crystal; symmetry; system; method; remark; result; measured
copper cadmium titanium sulfide (Cu2CdTiS4); I-42m; -0.5% uniaxial strain along [100]; r2SCAN; without LO-TO splitting; highest-frequency Γ mode without LO–TO splitting 412 cm-1; -
rubidium cesium potassium fluoride (RbCs2K2F5); C2/m; -; r²SCAN+rVV10; -; atomic volume 22.1 A^3/atom; -
SnSi5C6; P-4m2; -; LDA; -; calculated minimum direct band gap 1.114 eV; -
NiCu2; I4/mmm; -2.4% uniaxial strain along [110]; r2SCAN; -; mean transverse normal strain 1.047 %; -
HfTi2S6; P-31m; -1.5% biaxial strain in the (0001) plane, other dimensions held; PET-MAD-S 1.6+D3(BJ) (machine-learned potential); -; "strain energy 5.192 meV/atom; average in-plane stress (tensile positive) -2.853 GPa"; -
Au2Ge2BiSb; Pm; -0.5% uniaxial strain along [001]; TM; -; density of states N(E) averaged over approximately E_F ± 0.2 eV 0.450 states/eV per atom; -
Ni2In; Fd-3m; -; BEEF-vdW; -; "VRH Poisson's ratio 0.396; longitudinal wave speed c_L in a polycrystal 4.231 km/s; shear sound speed (polycrystalline) 1.754 km/s; elastic-constant Debye temperature T_D 243.0 K"; -
Zr2CP; R-3m; -; PBEsol; -; "calculated density 6.130 g/cm³; mean nearest-neighbor separation 2.424 Å; cell parameter a 3.447 Å; unit-cell edge length c 17.80 Å; average P-site bond length (6 nearest neighbors) 2.618 Å"; -
Nb2TiSiC4; P3m1; -; PET-OMAD-S (machine-learned potential); -; E_form 0.02 eV/atom; -
LuTiSn intermetallic; P4/nmm; -; PBEsol; -; incompressibility 87 GPa; -
cesium rubidium sodium sulfide (CsRbNa2S2); P4mm; -; MS2; -; calculated band-gap energy 2.99 eV; -
VMo3 intermetallic; Immm; -; r2SCAN; without LO-TO splitting; highest-frequency Γ mode without LO–TO splitting 288 cm-1; -
PdSiTe; F-43m; -; HSE06; -; "VRH Poisson's ratio 0.445; longitudinal wave speed c_L in a polycrystal 4.003 km/s; shear sound speed (polycrystalline) 1.262 km/s; elastic-constant Debye temperature T_D 155.0 K"; -
Cs3NbSeTe3; R3m; -; PBEsol; -; "minimum optical phonon frequency ω_min at the Γ point (imaginary modes negative) 28.84 cm-1; mean high-frequency relative permittivity 4.776; n_∞ (orientational average) 2.186"; -
gallium(II) sulfide; R-3m; -; rev-vdW-DF2; -; "minimum optical phonon frequency ω_min at the Γ point (imaginary modes negative) 73.40 cm-1; average κ_L at 300 K 19.09 W/(m K); κ_L (⊥ c, 300 K) 27.33 W/(m K); mean κ_lat of the monoisotopic crystal at T = 300 K 20.02 W/(m K)"; GaS (P63/mmc): thermal conductivity 10 W/(m K) (single crystal, in the basal plane, 295 K, steady-state heat flow)
YSc2In3TeS5; Cm; -; MACE-MPA-0 (machine-learned potential); doubtful: the cell and its end members may not have kept one structure; ΔH_mix relative to YSc2In3Te6 (C2/m) and YSc2In3S6 (C2/m) 2.432 meV/atom; -